Computed values

Calculations on LiPd2Bi (space group Fm-3m, no. 225) with DFT-r2SCAN yield a volume of 17.1 Å³ per atom. Calculations on Mg3Cu2Sb3 (space group Imm2, no. 44) with DFT-r2SCAN yield a volume of 21.4 Å³ per atom. With DFT-r2SCAN, we obtain for Ti2WAl2C4 (space group R-3m) a volume of 11.1 Å³ per atom. With r2SCAN+rVV10, we obtain for ordered UNI0.5Cl0.5 (space group P4mm, no. 99) a volume of 20.8 Å³ per atom. Calculations on Hf2ReCu (space group Fm-3m, no. 225) with r2SCAN+rVV10 yield a volume of 17.0 Å³ per atom. Calculations on Rh6PbGe4 (space group P-6m2) with DFT-r2SCAN yield a volume of 15.6 Å³ per atom. Calculations on CdBrCl (space group P3m1) with r2SCAN+rVV10 yield a volume of 26.7 Å³ per atom. In experiments on Li3BO3 (P21/c), the volume is 8.74 Å³/atom (diffraction). Calculations on Li3BO3 (space group P6_3/m, no. 176) with r2SCAN+rVV10 yield a volume of 8.4 Å³ per atom. Calculations on Th2Os2I (space group P-6m2, no. 187) with DFT-PBE yield a volume of 28.4 Å³ per atom. Calculations on Th2Ni5Ru3P (space group Amm2, no. 38) with DFT-PBE yield a volume of 15.6 Å³ per atom. Calculations on Ca3Si4 (space group Imma, no. 74) with DFT-r2SCAN yield a volume of 22.2 Å³ per atom. With DFT-r2SCAN, we obtain for 2H-YCuO2 a volume of 15.3 Å³ per atom. With DFT-r2SCAN, we obtain for Ti4GaC3 (space group P6_3/mmc, no. 194) a volume of 11.9 Å³ per atom. Measurements on As2O3 (P21/c) find a volume of 16.25 Å³/atom (100 K, diffraction). With DFT-r2SCAN, we obtain for As2O3 (space group R3m, no. 160) a volume of 18.6 Å³ per atom. As measured, ZnAl2S4 (Fd-3m) has a volume of 17.88 Å³/atom (diffraction). With DFT-r2SCAN, we obtain for cubic spinel ZnAl2S4 a volume of 17.9 Å³ per atom. Calculations on Ba3Rh4Pb4 (space group I4/mmm, no. 139) with DFT-PBE yield a volume of 28.7 Å³ per atom. With DFT-r2SCAN, we obtain for ThSn3N (space group R-3m, no. 166) a volume of 25.4 Å³ per atom. Experiment gives LiPt3B (P-62m) a volume of 13.63 Å³/atom (diffraction). Calculations on LiPt3B (space group P-62m, no. 189) with DFT-r2SCAN yield a volume of 12.9 Å³ per atom. With DFT-r2SCAN, we obtain for CaNd2N2Se (space group P63/mmc) a volume of 19.8 Å³ per atom. Measurements on ThNi2 (P6/mmm) find a volume of 17.50 Å³/atom (diffraction). Calculations on ThNi2 (space group I4/mmm, no. 139) with DFT-PBE yield a volume of 17.9 Å³ per atom. When LuAuSn (F-43m) is measured, the volume is 23.58 Å³/atom (diffraction). With r2SCAN+rVV10, we obtain for LuAuSn (space group P-6m2, no. 187) (spin-paired calculation) a volume of 22.2 Å³ per atom. With DFT-r2SCAN, we obtain for RaPaN2 (space group R-3m, no. 166) a volume of 19.1 Å³ per atom. Calculations on RaPd3 (space group Pnma, no. 62) with DFT-r2SCAN yield a volume of 24.8 Å³ per atom. In experiments on NdNi2As2 (P4/nmm), the volume is 16.15 Å³/atom (diffraction). Calculations on CaBe2Ge2-type NdNi2As2 with DFT-PBEsol yield a volume of 16.1 Å³ per atom.